Within GGA-PBEsol, monoclinic FeMn2Ni8Pt in Cm ((100) biaxial strain, ε = +0.8%) is found to have a cell volume per atom of 11.3 Å^3/atom.
trigonal Au2CuGa2La in P-3m1 was studied in GGA-PBEsol, where its cell volume per atom equals 19.2 Å^3/atom.
Within HSE, tetragonal Fe5Ga4Mn in P4/mmm (remark: doubtful: the cell isn't fully relaxed) is found to have a cell volume per atom of 14.1 Å^3/atom.
monoclinic Hf2S5Se3Zr2 in Pm was studied in PET-OMAD-S+D3(BJ) (machine-learned potential), where its cell volume per atom equals 21.2 Å^3/atom.
Experiment gives C10H14O4Pt (P-1) at ambient pressure a volume of 9.54 Å³/atom (200 K, diffraction). Within r²SCAN+rVV10, triclinic C10H14O4Pt in P-1 (under 1.5 GPa) is found to have a cell volume per atom of 8.3 Å^3/atom.
Within LDA, tetragonal SnZr2 in I4/mmm is found to have a cell volume per atom of 21.7 Å^3/atom.
cubic AlN2Ti7 in Fm-3m was studied in AM05, where its cell volume per atom equals 13.8 Å^3/atom.
Within PET-OMAD-S (machine-learned potential), hexagonal La5Pb3Zn in P6_3/mcm ((0001) biaxial strain, ε = +0.8%) is found to have a cell volume per atom of 31.0 Å^3/atom.
Within AM05, LiBaPb3B3N6 in R-3m is found to have a cell volume per atom of 15.2 Å^3/atom.
As measured, MoCo3 (P63/mmc) has a volume of 11.69 Å³/atom (diffraction). MoCo3 in P-6m2 was studied in GGA-PBEsol, where its cell volume per atom equals 11.7 Å^3/atom.
Within HSE06+D3, monoclinic Br2ISc in C2/m is found to have a cell volume per atom of 34.8 Å^3/atom.
WTi2Mo2C5 in R3m (-2.4% biaxial strain in the (0001) plane) was studied in PET-OMat-S (machine-learned potential), where its cell volume per atom equals 10.1 Å^3/atom.
O in P42/mnm was studied in rVV10 (remark: doubtful: two programs disagree under rVV10), where its cell volume per atom equals 16.7 Å^3/atom.
As measured, C4H4FN3O (P21/c) at ambient pressure has a volume of 9.46 Å³/atom (150 K, diffraction). C4H4FN3O in P21/c (at 2 GPa) was studied in r²SCAN+D3(BJ), where its cell volume per atom equals 8.4 Å^3/atom.
monoclinic AuBi in P2_1/m was studied in GGA-PBEsol, where its cell volume per atom equals 23.6 Å^3/atom.
Within rev-vdW-DF2, orthorhombic Se5V in Cmcm (ferromagnetic) is found to have a cell volume per atom of 23.7 Å^3/atom.
rhombohedral Al6AsN5 in R3 ((0001) biaxial strain, ε = -1%) was studied in HSE, where its cell volume per atom equals 11.8 Å^3/atom.
Within GGA-PBEsol, rhombohedral F6RhSn in R-3 is found to have a cell volume per atom of 14.8 Å^3/atom.
As measured, C30H32N2O2 (P-1) at ambient pressure has a volume of 9.14 Å³/atom (293 K, diffraction). Within PET-MAD-S 1.6+D3(BJ) (machine-learned potential), triclinic C30H32N2O2 in P-1 (under 2 GPa) is found to have a cell volume per atom of 7.6 Å^3/atom.
orthorhombic Ir2MgSn2 in Pmmn was studied in r²SCAN, where its cell volume per atom equals 18.8 Å^3/atom.
WMoAs2Br2 in P3m1 was studied in PET-MAD-S 1.6+D3(BJ) (machine-learned potential), where its cell volume per atom equals 20.8 Å^3/atom.
trigonal Al4In2N3Sb3 in P3m1 was studied in PET-OMat-S (machine-learned potential), where its cell volume per atom equals 20.2 Å^3/atom.
Sc2BiSbS6 in Cm was studied in rVV10, where its cell volume per atom equals 23.7 Å^3/atom.
As measured, CO2 (Pa-3) at ambient pressure has a volume of 14.82 Å³/atom (150 K, diffraction). carbon dioxide-III in Cmce (under 1 GPa) was studied in r²SCAN+D3(BJ), where its cell volume per atom equals 12.9 Å^3/atom.